Simulation summary

When rhombohedral BiFeO3 in R3c is calculated with HSE06, on the structure from r2SCAN+U+rVV10, of the electrons alone, at long wavelengths, the birefringence is 0.127 and the refractive index is 2.536. Experimentally, BiFeO3 (R3c) has a size of the birefringence of 0.34 (at 550 nm, optically negative, 297 K, retardation measured on an oblique cut). Experimentally, BiFeO3 (R3c) has a refractive index of 3.22 (at 600 nm, 298 K, polycrystalline film, graded-index model, spectroscopic ellipsometry).